First-principles data

PBEsol0 run on AlGa₂Sc₃N₆ (space group #8) finished: computed band gap = 4.23 eV
AM05 run on Pb2SSe (space group R-3m) finished: computed band gap = 0.48 eV [experiment: PbS0.5Se0.5 (alloy, Fm-3m): band gap = 0.33 eV (300 K)]
PBE0 run on ZrSi₂O₆ (space group #21) finished: computed band gap = 7.49 eV
GGA-PBEsol run on InMgB₂C₂ (space group #25) finished: computed band gap = 0.00 eV
HSE06@PBE run on MgZnO2 (space group Cm), +2% biaxial strain in the (010) plane finished: computed band gap = 3.42 eV [experiment: Mg0.5Zn0.5O (alloy): band gap = 4.5 eV (film)]
HSE06@PBE run on Zr2N2ClBr (space group Pmm2) finished: computed band gap = 3.12 eV
HSE06@PBE run on ordered AlSe₀.₂₅S₀.₇₅ (space group #6) finished: computed band gap = 2.50 eV
LAK run on Zn₆SSe₅ (space group #156) finished: computed band gap = 2.23 eV